Simulation summary

Formula  Symmetry  Method  Result  observed
CaMgPH  P4/nmm  r2SCAN  volume 17 A^3/atom  -
Na2InSn  Pmmm  PBEsol  calculated band gap 0.0 eV  -
WFeP  Pnma  r2SCAN, from the Fermi surface  directionally averaged Drude plasma energy 1.83 eV  -
Ca2Pd2Cd  Immm  PBE  formation energy from the elements -0.7 eV atom⁻¹  -
Sr3Ag4Te  R-3m  r2SCAN+rVV10  transport spin polarization (negative if minority spins dominate) 0.0 %; √⟨v_F²⟩ 6.58 10⁵ m/s; lowest Drude plasma frequency in any crystal direction 0.54 eV; ρλ product 26.6 10⁻¹⁶ Ω m²; best-axis resistivity scaling figure of merit ρ0 × λ 17.9 10⁻¹⁶ Ω m²; (ρλ)_max (worst axis) 734.1 10⁻¹⁶ Ω m²  -
CaAg2As2  I4/mmm  r2SCAN  calculated band gap 0.0 eV  -
chalcopyrite CdGeP2  I-42d  DD-r2SCANH with spin-orbit coupling  calculated band gap 1.7 eV  band gap = 1.72 eV (chalcopyrite)
KAcNb2O6  P4/mmm  r2SCAN  r2SCAN resistivity of a square wire of width 8 nm at 300 K 33.3 μΩ-cm  -
Li2SnO3 (lithium stannate)  C2/c  a calculation of effective masses (r2SCAN on HSE06's structure, without spin-orbit coupling)  average hole effective mass 1.98 m0; electron density-of-states effective mass 0.40 m0; effective electron mass mn* in the direction of lowest mass 0.36 m0; electron effective mass in the heaviest direction 0.45 m0; splitting between the lowest and next conduction bands at the conduction band minimum 3.99 eV; density of states effective mass of holes mdh 3.14 m0  -
VMo7  Im-3m  r2SCAN  formation energy from the elements -0.1 eV atom⁻¹  -
AlSbO4 (aluminum antimonate)  P-421m  r2SCAN+D4  volume 10 A^3/atom  -
MgNbN2  R-3m  r2SCAN  formation energy from the elements -1.2 eV atom⁻¹  -
KAlO2 (potassium aluminate)  Pbca  r2SCAN  ε∞ 2.59; wavenumber of the softest optical phonon 22 cm⁻¹; maximum zone-center phonon frequency with LO-TO splitting 932 cm⁻¹; in-phase vibration frequency of K and its periodic replicas 142 cm⁻¹  -
BaCO3 (barium carbonate)  P63mc  PBE  crystal density 4.17 g/cm^3; energy relative to the most stable decomposition products 22 meV atom⁻¹; cohesive energy per atom 6.09 eV atom⁻¹  BaCO3 (Pnma): density = 4.3 g/cm³ (synthetic)
Hg5O  R-3m  r2SCAN+rVV10, from the optical spectrum  free-carrier plasma frequency ωp 4.78 eV  -
Li2PdNbO2  P-6m2  r2SCAN  volume 12 A^3/atom  -
Sn2OF2  C2/m  r2SCAN with independent particles and HSE06's gap, at 589 nm  Δn at 589 nm (for hν < direct Eg) 0.211; refractive index at 589 nm (for photon energies below the direct gap) 2.15  -
Ba2NH  R-3m  r2SCAN+rVV10  shear modulus of elasticity 21.6 GPa; Young's modulus E 54.2 GPa  -
Sr3ClF5  Amm2  r2SCAN  crystal density 4.49 g/cm^3; cohesive energy per atom 5.17 eV atom⁻¹  -
Ga2S3 (gallium sesquisulfide)  C2/c  r2SCAN+rVV10  crystal density 3.57 g/cm^3; energy relative to the most stable decomposition products 53 meV atom⁻¹; cohesive energy per atom 3.82 eV atom⁻¹  Ga2S3 (Cc): density = 3.65 g/cm³ (298 K), cohesive energy = 3.92 eV per atom (heats of formation)
LiCu4In  F-43m  r2SCAN  lowest principal value of ρe-ph at 300 K from the r2SCAN functional 9.07 μΩ-cm; r2SCAN electrical resistivity anisotropy ratio (max/min) 1; phonon contribution to the resistivity at 77 K (Ziman formula, r2SCAN meta-GGA) 1.61 μΩ-cm; phonon-limited temperature coefficient of resistivity α (r2SCAN, 300 K) 0.36 % per K; electron transport lifetime τtr at 300 K (Drude model, r2SCAN) 11.5 fs; r2SCAN plasma frequency 6.84 eV  -
cubic perovskite potassium magnesium trifluoride  -  r2SCAN+rVV10  crystal density 3.21 g/cm^3; energy relative to the most stable decomposition products -27 meV atom⁻¹; cohesive energy per atom 4.70 eV atom⁻¹  density = 3.15 g/cm³ (perovskite)
K2Cr2O7 (potassium bichromate)  C2/m  r2SCAN  volume 18 A^3/atom  volume = 16.18 Å³/atom (diffraction)
NaBiF4 (sodium bismuth fluoride)  I41/a  r2SCAN  me* 1.19 m0  -